{"formula": "L12 Pt₃Ti", "sg": "Pm3̄m, #221", "case": "-2% uniaxial strain along [111]", "xc": "LAK", "average volume per atom [Å³ per atom]": 15.4, "lab value": "unstrained Pt3Ti (Pm-3m): volume 14.80 Å³/atom (diffraction)"}
{"formula": "BaRuAs", "sg": "P4/nmm", "case": "-2% biaxial strain in the (001) plane", "xc": "PET-OMat-S (machine-learned potential)", "remark": "without LO-TO splitting", "highest-frequency Γ mode without LO–TO splitting [1/cm]": 264}
{"formula": "Ge4O2SBr2", "sg": "C2/m", "xc": "PBEsol", "average volume per atom [Å³ per atom]": 19.9}
{"formula": "LaRuIrP₂ (lanthanum ruthenium iridium phosphide)", "sg": "I4̄m2, #119", "xc": "PBEsol", "remark": "without LO-TO splitting", "highest-frequency Γ mode without LO–TO splitting [1/cm]": 410}
{"formula": "La3AsO6", "sg": "R-3", "xc": "SevenNet-l3i5 (machine-learned potential)", "formation energy per atom [eV atom⁻¹]": -2.77}
{"formula": "NiIrSrBaO₆", "sg": "F4̄3m, #216", "xc": "HSE06", "lowest ω_opt(Γ) (< 0 if imaginary) [1/cm]": -38.70}
{"formula": "AgHg₂GaS₄ (silver mercury gallium sulfide)", "sg": "I4̄2m, #121", "xc": "HSE06", "hole effective mass (harmonic mean over directions) [m₀]": 0.399}
{"formula": "AlGa₃P₂Sb₂", "sg": "Cmm2, #35", "case": "+1.5% uniaxial strain along [001]", "xc": "WC", "calculated direct band gap [eV]": 0.179}
{"formula": "K₃BrCl₂F₆", "sg": "C2/m, #12", "xc": "PET-MAD-S 1.6 (machine-learned potential)", "average volume per atom [Å³ per atom]": 22.0}
{"formula": "intermetallic Ti₅MoCo₄", "sg": "P4/mmm, #123", "case": "+1.5% biaxial strain in the (110) plane", "xc": "MACE-MPA-0 (machine-learned potential)", "remark": "without LO-TO splitting", "highest-frequency Γ mode without LO–TO splitting [1/cm]": 305}
{"formula": "Cu3In3SeS5", "sg": "P31m", "xc": "r2SCAN", "elastic tensor component C33 [GPa]": 131.1, "elastic tensor component C44 [GPa]": 14.98, "ν (Hill average)": 0.356, "polycrystalline P-wave velocity [km s⁻¹]": 4.413, "transverse elastic wave velocity in the polycrystal [km s⁻¹]": 2.085, "elastic-constant Debye temperature TD [K]": 249.9}
{"formula": "BaTaBiO₆ (barium tantalum bismuth oxide)", "sg": "P312, #149", "xc": "r2SCAN", "electron effective mass m* [m₀]": 0.51}